First-principles data

According to r²SCAN, ScZn₂Te₃H(112̄0) (P6̄m2, #187) (d_slab = 9.7 Å) has an electron affinity (EA) of 4.25 eV.
At the MACE-MPA-0 (machine-learned potential) level, a neutral B interstitial in Ag9InSnSb (P4mm) (24-atom cell, from the pure elements) shows an energy of formation of 2.40 eV.
According to GGA-PBEsol, the (110) surface of B2 AgSc (Pm-3m) (9.6 Å film) has a N(E) within ~0.2 eV of E_F of 1.068 states/eV per atom.
According to GGA-PBE, MgTiN₂(001) (Pnma, #62) (d_slab = 10.7 Å) has an electron affinity (EA) of 2.82 eV.
According to GGA-PBEsol, Pb3Cd2SeTe4 (R-3m) has a cell volume per atom of 29.7 Å³/atom.
According to LDA+U, a 2D sheet of ZnBi₂Se₄ (R3̄m, #166) (2 layers thick) has an IP of 5.50 eV.
At the r²SCAN+rVV10 level, the (11-20) surface of Pb2SnSe3 (P-3m1) (8.5 Å film) shows a computed minimum direct band gap of 1.180 eV. In experiments on Pb2SnSe3 (alloy, Fm-3m), the band gap is 0.1 eV (film, doped, 2 K, infrared Landau-level magneto-spectroscopy).
At the PBE+D3(BJ) level, a neutral Ti antisite on the Sn site in TiSnTe₄ (P2/m, #10) (24 atoms/cell) shows an average outward movement of the atoms coordinating the defect site of -0.197 Å and a maximum displacement of a host atom from its unrelaxed position of 0.243 Å.
At the GGA-PBEsol level, the (100) surface of HPbOBr (Pnma) (10.9 Å film) shows an electron affinity (EA) of 3.81 eV.
At the PBEsol+D3(BJ) level, 3C-AlN(110) (d_slab = 7.7 Å) (remark: doubtful: it includes the strain energy of another functional's geometry) shows an E_surf of 2.86 J/m^2.
At the r²SCAN+D3(BJ) level, a neutral Ge vacancy in beta-Ge₃N₄ (28-atom supercell, N-rich conditions) (remark: doubtful: it includes the strain energy of another functional's geometry) shows an energy of formation of 8.79 eV.
At the GGA-PBEsol level, ordered In₀.₃₇₅Al₀.₆₂₅P (Cm, #8) shows a computed largest energy gap near the Fermi level of 1.380 eV and a computed occupied-unoccupied gap of 1.380 eV.
At the optB88-vdW level, a neutral Al self-interstitial in YGa₄AlN₆ (Cm, #8) (36-atom supercell, referenced to the pure elements) (remark: doubtful: it includes the strain energy of another functional's geometry) shows an energy of formation of 7.08 eV.
At the GGA-PBEsol level, AuCuSn₂(112̄0) (P312, #149) (d_slab = 11.0 Å) shows an E_surf of 0.82 J/m^2.
According to GGA-PBEsol, a neutral Te vacancy (site 2 of 2) in ordered TlGaSe₀.₅Te₁.₅ (Fmm2, #42) (32-atom supercell, referenced to the pure elements) has an energy of formation of 1.88 eV.
According to r²SCAN+D3(BJ), a sheet of Sn2S3Se (Cm) (2 layers) (remark: doubtful) has an electron affinity (EA) of 5.10 eV.
At the r²SCAN level, NaBiO3 (R-3c) shows an E_form of -1.22 eV atom⁻¹.
At the GGA-PBEsol level, a neutral Co vacancy in Mn₂Co₂N (Cmmm, #65) (25 atoms/cell) shows a N(E) within ~0.4 eV of E_F of 0.875 states/eV per atom, a spin polarisation of the electronic states near the Fermi level of 17.33 %, a net spin magnetisation per cell of 31.61 Bohr magnetons and a maximum spin magnetic moment on a single atom of 2.205 Bohr magnetons.
According to WC, Ba₂YNbO₆(110) (Fm3̄m, #225) (d_slab = 5.9 Å) has an IP of 4.81 eV.
At the GGA-PBEsol level, a neutral Se antisite on the Ru site in RuSeTe (Pmn2₁, #31) (24-atom supercell, referenced to the pure elements) (remark: doubtful: it includes the strain energy of another functional's geometry) shows an energy of formation of 2.78 eV.
At the HSE06@PBE level, a 2D sheet of ordered SnS₀.₅Se₁.₅ (Pc, #7) (1L nanosheet) (remark: doubtful) shows an IP of 6.54 eV.
According to r²SCAN+D3(BJ), a 2D sheet of hexagonal GaS (3 layers thick) has a CBM effective mass of 0.50 m_0.
At the vdW-DF-C09 level, a sheet of Cu2Bi2Al2S3Cl8 (P63/m) (2 layers) shows a hole eff. mass (directional harmonic avg.) of 0.311 m_0.
At the GGA-PBEsol level, the (100) surface of CuSbS2 (Pmn21) (7.7 Å film) shows an E_surf of 0.23 J/m^2.
At the GGA-PBEsol level, Mg2AlB6 (Cmmm) shows a cell volume per atom of 9.1 Å³/atom.
According to GGA-PBEsol, a neutral Se self-interstitial in t-Se (27-atom supercell, referenced to the pure elements) (remark: doubtful) has an energy of formation of 2.17 eV.
According to SevenNet-l3i5 (machine-learned potential), a neutral C antisite on the S site in Na₂Mn₂CS (P4mm, #99) (24-atom supercell, referenced to the pure elements) (remark: doubtful: it relaxed to a cell whose proportions differ from the given one's by over 8%) has an energy of formation of 1.95 eV.
At the GGA-PBE level, ordered Cs₀.₅Li₀.₅Br₀.₅Cl₀.₅ (P4/nmm, #129) shows a single-crystal elastic constant C44 of 5.04 GPa, a highest phonon frequency at q = 0 for the cell used in the calculation of 378.0 1/cm, an excess enthalpy over a mechanical mixture of P4/nmm CsLiBr₂ and P4/nmm CsLiCl₂ of 10.16 meV atom⁻¹ and an isotropic Poisson ratio (VRH) of 0.324.
According to GGA-PBEsol, the (100) surface of HfTiO4 (Pmn21) (7.8 Å film) has a nearest-neighbor distance averaged over all atoms of 1.850 Å, a vertical distance between the film's topmost and bottommost nuclei of 6.231 Å and a shortest interatomic distance of 1.789 Å.
According to GGA-PBEsol, a Cd substitutional on Ag (site 5 of 5) in AuAg₁₂In₃ (Pmmm, #47) (8.33% Cd doping) has a N(E) within ~0.4 eV of E_F of 0.288 states/eV per atom.
At the PET-OMat-S (machine-learned potential) level, TaNb2Co8Ni (Pmm2) shows an E_form of -0.20 eV atom⁻¹.
At the BLYP level, Fe₂CoNi(110) (P4/mmm, #123) (d_slab = 6.0 Å) shows a WF of 4.36 eV.